DFT results

monoclinic ZrGeO<sub>4</sub> [Cm]
functional: rigid-ion Morse (force field)
remark: without LO-TO splitting
top zone-centre optical mode: 1027 cm^-1
expt.: ZrGeO4 (I41/a): highest zone-centre phonon = 802 cm⁻¹ (powder, Raman spectroscopy)

NiAg2CuO4 [P2/m], -1% biaxial strain in the (001) plane
functional: DFT-PBEsol
magnetic moment: 0.10 μB/atom

orthorhombic TiTaCo [Fmmm], +1.5% biaxial strain in the (010) plane
functional: PET-MAD-S 1.6 (machine-learned potential)
V/N: 15.1 Å³/atom

rhombohedral BiAt<sub>3</sub> [R-3]
functional: rev-vdW-DF2
remark: doubtful
hole effective mass m<sub>h</sub>* harmonically averaged over directions: 1.233 m0

orthorhombic BaAg<sub>2</sub>SiSe<sub>2</sub>Te<sub>2</sub> [Fmm2]
functional: DFT-HSE06
longest Si–X distance (X = first-shell neighbor): 2.512 Å

orthorhombic PbO<sub>2</sub> [Pnma], +3% uniaxial strain along [010], other dimensions held
functional: DFT-PBEsol
remark: doubtful: the average over energy may be far from the value at the Fermi level itself, and can even change the other way
N(E) within ~0.4 eV of E<sub>F</sub>: 0.571 states/eV per atom

cubic YbB<sub>12</sub> [Fm-3m]
functional: PET-OMat-S (machine-learned potential)
lowest ω<sub>opt</sub>(Γ) (< 0 if imaginary): 155.4 cm^-1

monoclinic H<sub>2</sub>CdF<sub>4</sub> [C2/m], at 2.5 GPa
functional: DFT-HSE06
average electron effective mass: 0.50 m0

1T'-TaTe2 [C2/m], at 1.5 GPa
functional: BEEF-vdW
V/N: 26.8 Å³/atom
expt.: TaTe2 (C2/m) at ambient pressure: volume = 26.32 Å³/atom (diffraction)

tetragonal HfGeO<sub>4</sub> [I-4m2]
functional: DFT-r2SCAN
hole effective mass m<sub>h</sub>* harmonically averaged over directions: 3.414 m0

orthorhombic S [Cmme]
functional: r²SCAN+D3(BJ)
average electron effective mass: 0.26 m0

TaAgGa2 [P4/mmm]
functional: TM
V/N: 15.9 Å³/atom

monoclinic C<sub>2</sub>H<sub>8</sub>CoN<sub>2</sub>O<sub>4</sub>Te<sub>2</sub> [P2<sub>1</sub>/c], at 8 GPa
functional: DFT-r2SCAN
max. atomic spin moment m<sub>s</sub>: 2.541 Bohr magnetons

tetragonal Ta<sub>2</sub>VW<sub>3</sub> [P4/mmm]
functional: r²SCAN+SOC
enthalpy of formation: -0.06 eV/atom

LaZnHfAs3 [P21/m]
functional: vdW-DF-C09
remark: doubtful: it includes the strain energy of another functional's geometry
enthalpy of formation: -0.94 eV/atom

orthorhombic K<sub>2</sub>CdGeSe<sub>3</sub>S [Cmm2]
functional: PET-OMat-S (machine-learned potential)
enthalpy of formation: -0.81 eV/atom

orthorhombic HfWZr<sub>2</sub>Si<sub>4</sub> [Pmm2], on the lattice of HfWTi2Si4
functional: DFT-HSE06
calculated E<sub>g</sub>: 0.00 eV

SrY4Te5 [R-3m]
functional: DFT (LDA)
remark: doubtful
N(E) within ~0.2 eV of E<sub>F</sub>: 0.422 states/eV per atom

mu-Ta<sub>7</sub>Co<sub>6</sub>, +2% uniaxial strain along [0001]
functional: EAM (force field)
V/N: 14.7 Å³/atom

triclinic C<sub>10</sub>H<sub>12</sub>As<sub>2</sub>O<sub>8</sub>S<sub>2</sub> [P-1]
functional: HISS
calculated E<sub>g</sub>: 1.95 eV

monoclinic C<sub>8</sub>H<sub>8</sub>BrNO<sub>2</sub> [P2<sub>1</sub>], +4.5% shear strain between [100] and [010]
functional: HSE06+D3(BJ)
remark: doubtful
average electron effective mass: 5.36 m0

Pb4SnSe2Te3 [R-3m], +2.25% biaxial strain in the (0001) plane, other dimensions held
functional: GW (G₀W₀@r²SCAN)
calculated min. direct gap: 0.787 eV

tetragonal SiS<sub>2</sub> [I4/mcm], on the lattice of SiSe2
functional: rev-vdW-DF2
hole effective mass m<sub>h</sub>* harmonically averaged over directions: 2.001 m0

tetragonal CaPdAl<sub>6</sub> [P4/mmm]
functional: revTPSS
V/N: 19.1 Å³/atom

trigonal TiPt<sub>2</sub>S<sub>2</sub>Se<sub>4</sub> [P-3m1], +2% biaxial strain in the (0001) plane
functional: vdW-DF-cx
V/N: 20.9 Å³/atom

orthorhombic Pd<sub>4</sub>NiCuSn<sub>2</sub> [Pmmm]
functional: MACE-MPA-0 (machine-learned potential)
K<sub>0</sub>: 134 GPa

monoclinic C<sub>9</sub>H<sub>14</sub>Br<sub>6</sub>N<sub>2</sub>O<sub>4</sub> [P2<sub>1</sub>], on the lattice of C9H14Cl6N2O4
functional: HSE06+D3(BJ)
calculated E<sub>g</sub>: 4.27 eV

monoclinic Zr<sub>4</sub>NiIrGe<sub>2</sub>Si<sub>2</sub> [Cm]
functional: DFT-HSE06
V/N: 16.7 Å³/atom

trigonal VSn<sub>2</sub>PtS<sub>8</sub> [P-3m1], spins alternating (0001) planes
functional: DFT-HSE06
calculated E<sub>g</sub>: 0.00 eV

trigonal ZnSb<sub>2</sub>O<sub>6</sub> [P-31m]
functional: B3PW91
calculated min. direct gap: 3.544 eV
expt.: ZnSb2O6 (P42/mnm): band gap = 3.31 eV (single crystal, 295 K, UV-vis absorption edge)

rhombohedral Ga<sub>2</sub>AlB<sub>2</sub>N<sub>5</sub> [R3m]
functional: DFT-r2SCAN
V/N: 9.0 Å³/atom

CsCaP [P4/nmm]
functional: DFT-PBEsol
lowest ω<sub>opt</sub>(Γ) (< 0 if imaginary): 49.36 cm^-1